Within HSE06 hybrid DFT, La3Sb2Te in P-3m1, No. 164 is found to have a density of states within about 0.2 eV of the Fermi energy of 0.304 states/eV per atom, a polycrystalline shear modulus in the Voigt-Reuss-Hill approximation of 32.54 GPa, an E_VRH of 81.90 GPa, an elastic stiffness c11 of 98.77 GPa, an elastic stiffness c12 of 29.34 GPa and an elastic stiffness c13 of 42.64 GPa. Within r2SCAN meta-GGA, AgO6OsTa in P312, No. 149 (under biaxial strain of +2% in the (0001) plane) is found to have a density of states within about 0.2 eV of the Fermi energy of 0.241 states/eV per atom, a degree of spin polarisation around EF of 99.62 %, a maximum site-projected spin moment of 1.608 Bohr magnetons and an average in-plane stress (σxx + σyy)/2 (tensile > 0) of 5.779 GPa. Y4NiGa3 in Imm2 (on the lattice of Y4PtGa3) was studied in DFT (PBEsol), where its density of states within about 0.2 eV of the Fermi energy equals 0.856 states/eV per atom. Within r2SCAN meta-GGA, AgAs2AuEu2 in P-6m2, No. 187 is found to have a density of states within about 0.2 eV of the Fermi energy of 0.711 states/eV per atom, a degree of spin polarisation around EF of 97.49 % and a maximum site-projected spin moment of 6.538 Bohr magnetons. Ta3Ni in Pm-3n was studied in DFT (PBEsol) (remark: doubtful: the average over energy may be far from the value at the Fermi level itself, and can even change the other way), where its density of states within about 0.2 eV of the Fermi energy equals 0.981 states/eV per atom. Within DFT (PBEsol), Ge2Ni3Pt in P4mm, No. 99 is found to have a density of states within about 0.2 eV of the Fermi energy of 0.236 states/eV per atom. Within HSE06 hybrid DFT, LaCu2Ga in P63/mmc is found to have a density of states within about 0.2 eV of the Fermi energy of 0.561 states/eV per atom. NdAlSi2 in P-3m1 (+1.6% biaxial strain in the (0001) plane) was studied in BLYP+U+SOC, where its density of states within about 0.2 eV of the Fermi energy equals 0.322 states/eV per atom, its maximum site-projected spin moment equals 2.841 Bohr magnetons and its largest single-atom μ_orb (magnitude) equals 1.196 Bohr magnetons. Within BLYP, Ni7Pt in P-6m2, No. 187 is found to have a density of states within about 0.2 eV of the Fermi energy of 1.868 states/eV per atom, a degree of spin polarisation around EF of -79.69 % and a maximum site-projected spin moment of 0.673 Bohr magnetons. A15 AlMo3 was studied in HSE06 hybrid DFT (remark: doubtful: the average over energy may be far from the value at the Fermi level itself, and can even change the other way), where its density of states within about 0.2 eV of the Fermi energy equals 0.359 states/eV per atom. As2CaIn4 in C2/m, No. 12 was studied in DFT (PBEsol), where its density of states within about 0.2 eV of the Fermi energy equals 0.377 states/eV per atom. Within r2SCAN+SOC, Al4AsAu3Ba2 in P-4m2, No. 115 is found to have a density of states within about 0.2 eV of the Fermi energy of 0.511 states/eV per atom. Within r2SCAN meta-GGA, CuNiSn in P-62m, No. 189 is found to have a density of states within about 0.2 eV of the Fermi energy of 0.439 states/eV per atom. La2Pt3RhSn4 in P-4m2, No. 115 (external pressure of 2 GPa) was studied in DFT (PBEsol), where its density of states within about 0.2 eV of the Fermi energy equals 0.639 states/eV per atom. AuSi4Sb2 in C2/m was studied in HSE06 hybrid DFT, where its density of states within about 0.2 eV of the Fermi energy equals 0.232 states/eV per atom. In the lab, B2Ta (P6/mmm) shows a shear modulus of 228 GPa (powder) and a Young's modulus of 551 GPa. hexagonal B2Ta was studied in rev-vdW-DF2, where its density of states within about 0.2 eV of the Fermi energy equals 0.345 states/eV per atom, its mean magnitude of the group velocity on the Fermi surface equals 8.601 10⁵ m/s, its polycrystalline shear modulus in the Voigt-Reuss-Hill approximation equals 197.6 GPa, its E_VRH equals 487.5 GPa, its elastic stiffness c11 equals 592.5 GPa and its elastic stiffness c12 equals 150.6 GPa. Within HSEsol, Pd5PbP in P4/mmm is found to have a density of states within about 0.2 eV of the Fermi energy of 0.271 states/eV per atom. Pt3Pd2Cu in P-3m1 (at 3 GPa) was studied in DFT-LDA, where its density of states within about 0.2 eV of the Fermi energy equals 1.535 states/eV per atom. Within MS-B86bl, AlNbZn2 in P4/mmm, No. 123 is found to have a density of states within about 0.2 eV of the Fermi energy of 0.234 states/eV per atom and a mean magnitude of the group velocity on the Fermi surface of 6.768 10⁵ m/s. AgAl5CoCu in P3m1, No. 156 was studied in HSE06 hybrid DFT, where its density of states within about 0.2 eV of the Fermi energy equals 0.225 states/eV per atom. Within r2SCAN meta-GGA, HfN5Zr4 in I4/mmm, No. 139 is found to have a density of states within about 0.2 eV of the Fermi energy of 0.317 states/eV per atom. LaPtAl in C2/m was studied in r2SCAN meta-GGA, where its density of states within about 0.2 eV of the Fermi energy equals 0.541 states/eV per atom, its polycrystalline shear modulus in the Voigt-Reuss-Hill approximation equals 33.11 GPa, its E_VRH equals 86.67 GPa, its isotropic Poisson ratio (VRH) equals 0.309, its longitudinal sound speed in the polycrystalline material equals 3.743 km/s and its speed of sound (shear waves, polycrystal) equals 1.969 km/s. Cr3Ge2V3 in R32, No. 155 (under biaxial strain of +1.6% in the (0001) plane) was studied in optB88-vdW, where its density of states within about 0.2 eV of the Fermi energy equals 0.536 states/eV per atom. Mo2S2Se4Ti in P-3m1, No. 164 (lattice parameters set to Hf2TiS2Se4 values) was studied in rev-vdW-DF2, where its density of states within about 0.2 eV of the Fermi energy equals 0.557 states/eV per atom. Within r2SCAN meta-GGA, Ag3La4Pd in Pmm2, No. 25 (under biaxial strain of +1.5% in the (001) plane) is found to have a density of states within about 0.2 eV of the Fermi energy of 0.906 states/eV per atom, a strain energy of 1.445 meV/atom and an average in-plane stress (σxx + σyy)/2 (tensile > 0) of 0.667 GPa. Within rVV10, PtSSe3V in P3m1, No. 156 (lattice parameters set to TaPtSSe3 values) is found to have a density of states within about 0.2 eV of the Fermi energy of 0.542 states/eV per atom, a degree of spin polarisation around EF of 69.65 % and a maximum site-projected spin moment of 1.295 Bohr magnetons. MoRh in P4/mmm, No. 123 ((001) plane strained biaxially by -2.4%, remaining dimensions unchanged) was studied in OFR2, where its density of states within about 0.2 eV of the Fermi energy equals 0.505 states/eV per atom, its mean magnitude of the group velocity on the Fermi surface equals 7.609 10⁵ m/s, its strain energy equals 38.83 meV/atom and its average in-plane stress (σxx + σyy)/2 (tensile > 0) equals -18.37 GPa. Within r2SCAN-L, CoNi5 in P4/mmm, No. 123 (under biaxial strain of +1.5% in the (001) plane) is found to have a density of states within about 0.2 eV of the Fermi energy of 1.251 states/eV per atom, a degree of spin polarisation around EF of -76.10 % and a maximum site-projected spin moment of 1.748 Bohr magnetons. PtRu3 in Imm2, No. 44 (lattice parameters set to Ru3Ni values) was studied in r2SCAN meta-GGA, where its density of states within about 0.2 eV of the Fermi energy equals 0.925 states/eV per atom, its mean magnitude of the group velocity on the Fermi surface equals 4.435 10⁵ m/s, its polycrystalline shear modulus in the Voigt-Reuss-Hill approximation equals 198.8 GPa, its E_VRH equals 522.7 GPa, its isotropic Poisson ratio (VRH) equals 0.315 and its longitudinal sound speed in the polycrystalline material equals 6.757 km/s. Sc2RuCu in Fm-3m was studied in r2SCAN+SOC, where its density of states within about 0.2 eV of the Fermi energy equals 0.532 states/eV per atom and its mean magnitude of the group velocity on the Fermi surface equals 5.645 10⁵ m/s. Within vdW-DF-cx, Ir2VZn in P4/mmm, No. 123 is found to have a density of states within about 0.2 eV of the Fermi energy of 0.744 states/eV per atom and a mean magnitude of the group velocity on the Fermi surface of 4.951 10⁵ m/s. RuPtNi3Al5 in P4mm was studied in MS1, where its density of states within about 0.2 eV of the Fermi energy equals 0.406 states/eV per atom.